Relaxed structures from a DFT study of interstitial H in Si (Fd-3m)

They can include metastable forms and reference structures, such as a clean host or a free molecule. Learned potentials proposed many of the starting structures, and made any amorphous part.

A periodic cell (HSi54, atomic moments summing to 0.4 μB), relaxed in r2SCAN with forces of up to 0.20 eV/Å left:
55
Lattice="8.1665 -8.1665 0 8.1665 0 8.1665 0 -8.1665 8.1665" pbc="T T T"
H 7.014 -7.027 0.559
Si 7.415 -6.135 2.019
Si 4.734 -3.359 2.064
Si 2.052 -0.692 2.08
Si 8.839 -10.216 3.427
Si 6.102 -7.498 3.429
Si 3.392 -4.753 3.419
Si 7.482 -8.845 4.775
Si 4.75 -6.119 4.775
Si 10.204 -6.122 4.776
Si 2.034 -3.403 4.786
Si 7.471 -3.413 4.751
Si 4.768 -0.667 4.788
Si 8.823 -12.925 6.145
Si 6.109 -10.2 6.137
Si 11.563 -10.199 6.141
Si 3.378 -7.483 6.14
Si 8.839 -7.482 6.14
Si 6.115 -4.759 6.136
Si 7.469 -11.553 7.497
Si 4.749 -8.837 7.494
Si 10.204 -8.838 7.497
Si 2.02 -6.116 7.499
Si 7.479 -6.117 7.492
Si 12.945 -6.12 7.512
Si 4.756 -3.396 7.495
Si 10.216 -3.412 7.491
Si 7.503 -0.712 7.469
Si 8.852 -15.694 8.859
Si 6.083 -12.877 8.876
Si 11.559 -12.927 8.862
Si 3.386 -10.193 8.86
Si 8.836 -10.197 8.86
Si 14.292 -10.203 8.859
Si 6.114 -7.476 8.857
Si 11.564 -7.475 8.865
Si 8.842 -4.758 8.858
Si 10.193 -11.568 10.212
Si 7.477 -8.833 10.214
Si 12.919 -8.847 10.211
Si 4.757 -6.119 10.218
Si 10.202 -6.114 10.217
Si 7.482 -3.399 10.214
Si 11.573 -15.644 11.596
Si 8.838 -12.946 11.571
Si 14.284 -12.924 11.583
Si 6.119 -10.187 11.587
Si 11.561 -10.212 11.579
Si 8.841 -7.479 11.582
Si 12.921 -11.568 12.939
Si 10.201 -8.848 12.93
Si 7.478 -6.122 12.936
Si 14.306 -15.649 14.325
Si 11.574 -12.937 14.31
Si 8.862 -10.248 14.28
